Computed values

Calculations on NaLiNb2O6 (space group R3) (+0.75% shear strain between [0001] and [1-100]) with PBE yield a calculated energy gap of 3.21 eV.
Calculations on ScPb2VO6 (space group P4/mmm) with r2SCAN (remark: doubtful) yield a DOS within ~0.2 eV of E_F of 0.040 states/eV per atom.
With SevenNet-l3i5 (machine-learned potential), we obtain for Zn3SSeTe (space group P3m1) a mean atomic volume of 24.4 Å3/atom.
Calculations on dialuminium titanium pentaoxide (space group Cmc2_1) (+3% uniaxial strain along [010], other dimensions held) with PBEsol (remark: doubtful) yield a reciprocal of the direction-averaged inverse hole effective mass of 1.201 mₑ and an energy relative to the unstrained structure of 9.006 meV atom⁻¹.
Calculations on TiMoN2 (space group P-6m2) (+1.5% uniaxial strain along [0001]) with PET-MAD-S 1.6 (machine-learned potential) yield a mean atomic volume of 9.9 Å3/atom.
Calculations on MoReTe4 (space group P-6m2) with rev-vdW-DF2 yield a DOS within ~0.2 eV of E_F of 0.616 states/eV per atom and a spin polarization around the Fermi energy of 16.40 %.
As measured, NaBiS2 (alloy, Fm-3m) has a band gap of 1.4 eV (nanostructure, optical absorption). With PBEsol, we obtain for sodium bismuth disulfide (space group P4/mmm) (at 3 GPa) a calculated energy gap of 0.00 eV.
Calculations on B2 YRh (space group Pm-3m) with PBEsol yield a directionally averaged bare plasma frequency of 4.278 eV and a direction-averaged ρλ of 14.80 10⁻¹⁶ Ω m².
Calculations on a two-dimensional (2D) nanosheet of indium(II) selenide with PBE yield a mean in-plane stiffness (2D Young's modulus) of 45.89 N/m.
Calculations on MgCdNF (space group P3m1) with r2SCAN yield a calculated energy gap of 0.00 eV.
Calculations on RuNiGe4 (space group R-3m) (+3% biaxial strain in the (11-20) plane, other dimensions held) with r2SCAN yield a DOS within ~0.2 eV of E_F of 0.487 states/eV per atom.
Calculations on LaYAlScO6 (space group R3) with PW91 yield a formation enthalpy of -3.38 eV atom⁻¹.
With PBEsol, we obtain for tritin tetranitride (space group I-43d) a mean atomic volume of 14.6 Å3/atom.
Calculations on spinel trisilicon tetranitride with r2SCAN+D3(BJ) (remark: doubtful: it includes the strain energy of another functional's geometry) yield an energy difference ΔE with respect to the P63/m phase of 135.1 meV atom⁻¹.
With PBE, we obtain for Ni8GeSi7 (space group Pm) a mean atomic volume of 12.4 Å3/atom.
With PBEsol, we obtain for MnFe3 (space group P-6m2) a crystal density of 9.314 g/cm3, a mean nearest-neighbour distance of 2.384 Å, a unit cell dimension a of 2.436 Å, a length of lattice vector c of 7.715 Å and a minimum nearest-neighbour distance for Fe of 2.382 Å.